Computed values

r²SCAN+rVV10 predicts that Cs2CoPd2Se4 [Fmmm] has a ΔH_f of -0.8 eV/atom.
r²SCAN gives V2CrRuP4 [Cmce] a calculated band gap of 0.0 eV.
r²SCAN predicts that YbMgGa [Pnma] has a ΔH_f of -0.4 eV/atom.
the learned potential PET-OMATPES, at its own relaxed structure and not DFT's gives Ca5Mn4O11 [P-1] a volume of the structure optimised with an ML potential alone of 12.85 Å3/atom, a formation energy (MLIP relaxation, no DFT) of -2.546 eV/atom and an energy relative to competing phases after MLIP-only relaxation of 169 meV/atom.
r²SCAN gives CsPdPb [P4/nmm] a ρ of 6.83 g cm⁻³, an E_compound − E_competing phases of 24 meV/atom, a cohesive energy of the solid of 2.85 eV/atom and a Fermi-level density of states of 0.24 per eV per atom.
r²SCANh predicts that chalcostibite CuSbS2 [Pnma] has a ΔH_f of -0.3 eV/atom. When CuSbS2 (Pnma) is measured, the formation enthalpy is -126.9 kJ/mol (powder, 298 K, EMF with a Cu+ solid electrolyte).
r²SCAN gives NaGd2IrS2 [P-3m1] a net spin moment of 0.0 μ_B/atom.
r²SCAN+D4 predicts that SbAsBr5F3 [Cm] has a net spin moment of 0.0 μ_B/atom.
HSE06 predicts that NaGaBr2Cl2 [Fmm2] has a calculated smallest valence-to-conduction band separation at the same k-point of 5.27 eV.
r²SCAN gives monoclinic potassium trifluorochromate(II) a highest magnetic moment on any atom of 3.09 Bohr magnetons, a saturation magnetic polarisation J_s of 0.00 T and a lowest energy among non-FM spin configurations, referenced to FM of -4 meV per magnetic atom. When it is measured, the ordered moment is 3.34 μB (monoclinic perovskite (I112/m), for Cr, 10 K, neutron powder diffraction).
HSE06 gives Hf3GeO8 [I-42m] an average volume per atom of 11 Å3/atom.
PBEsol gives VSb [Pnma] a ρ of 7.88 g cm⁻³ and a Fermi-level density of states of 0.67 per eV per atom.